DFT results

rev-vdW-DF2 gives rutile VO2 [P4_2/mnm] a calculated E_gap of 0.00 eV. In the lab, VO2 (phase not stated) shows a band gap of 0.67 eV (semiconducting state, below transition). DFT-HSE06 gives In4Al2P5As [Pmm2] (on the lattice of Ga4Al2P5As) a calculated E_gap of 1.81 eV. optB88-vdW gives hexagonal NaLaCu10 [P6/mmm] (constrained to the NaLaPd10 lattice) a calculated E_gap of 0.00 eV. GW (G0W0@PBE) predicts that MgScS2I [I-4m2] (on the lattice of MgScSe2I) has a calculated E_gap of 3.36 eV. DFT-PBEsol predicts that D022 NbPd3 ((100)-plane biaxial strain: -1.2%) has a calculated E_gap of 0.00 eV. r2SCAN+rVV10 predicts that rhombohedral InAlPSb [R3m] has a calculated E_gap of 0.00 eV. HSE06@PBE gives hexagonal InGaO3 [P63/mmc] (+1% biaxial strain in the (0001) plane) a calculated E_gap of 3.03 eV. Measurements on unstrained InGaO3 (β-Ga2O3 type, C2/m) find a band gap of 3.3 eV (approximate). HSE06@PBE predicts that delafossite AgTaN2 ((0001)-plane biaxial strain: +2%) has a calculated E_gap of 2.00 eV. DFT-r2SCAN gives rhombohedral ZnSnO3 [R32] a calculated E_gap of 1.78 eV. In the lab, ZnSnO3 (phase not stated) shows a band gap of 3.5 eV (1e+20 carriers per cm³). DFT (LDA) predicts that ZrSn3Se8 [P-3m1] has a calculated E_gap of 0.00 eV. DFT (LDA) gives monoclinic In4Ga2P3Sb3 [Cm] ((001)-plane biaxial strain: -0.8%) a calculated E_gap of 0.00 eV. WC gives orthorhombic LaInO3 [Pnma] (ε_[010] = +1.5%, uniaxial) a calculated E_gap of 2.59 eV. DFT-PBE predicts that orthorhombic Y2TaNbO8 [C222] (ε_[001] = -1.2%, uniaxial) has a calculated E_gap of 2.16 eV. PBE+D3(BJ) predicts that orthorhombic TaWMo2S8 [Imm2] (under biaxial strain of +3.6% in the (010) plane, other dimensions fixed) has a calculated E_gap of 0.00 eV. DFT-r2SCAN gives TiGeSiO6 [P2] (-2% biaxial strain in the (001) plane) a calculated E_gap of 4.79 eV. DFT-PBEsol predicts that tetragonal LaFeO2S [P4/mmm] has a calculated E_gap of 0.00 eV. SCAN gives tetragonal Sr2RuTaO6 [P4/mmm] ((001)-plane biaxial strain: +1.6%) a calculated E_gap of 0.00 eV. WC gives InGa2Al2N5 [R3m] (-1.6% biaxial strain in the (11-20) plane) a calculated E_gap of 1.12 eV. GW (G0W0@PBE) gives monoclinic Ga3AlP3As [Cm] (ε_[010] = +1.5%, uniaxial) a calculated E_gap of 1.96 eV. GW (G0W0@PBE) predicts that tetragonal YNbO4 [P-4m2] (at 4 GPa) has a calculated E_gap of 2.76 eV. Experimentally, YNbO4 (C2/c) at ambient pressure has an optical gap of 4.1 eV (absorbance spectrum). DFT-HSE06 predicts that Ga3Al2N5 [R3m] (+0.75% biaxial strain in the (0001) plane) has a calculated E_gap of 3.58 eV. Measurements on Al0.4Ga0.6N (alloy, wurtzite, P63mc) find a band gap of 4.22 eV (film, 295 K, optical transmission). HSE06@PBE gives beta-LiGaO2 a calculated E_gap of 4.84 eV. When LiGaO2 (Pna21) is measured, the band gap is 5.6 eV (orthorhombic). DFT-PBEsol gives K2TaNbO6 [Fm-3m] (at 5 GPa) a calculated E_gap of 1.88 eV. When KTa0.5Nb0.5O3 (alloy) at ambient pressure is measured, the band gap is 3.6 eV. HSE06@PBE gives monoclinic Y3InGa3AlN8 [Pm] (uniaxially strained by +3% along [001], zero transverse strain) a calculated E_gap of 2.09 eV.